How well do first-principles methods describe NaCSO3Cl3·H2O (P21/c)?

Volume. Measurements give 15.99 Å³/atom (291 K, diffraction). Calculations give 14.95 Å³/atom with r2SCAN+rVV10.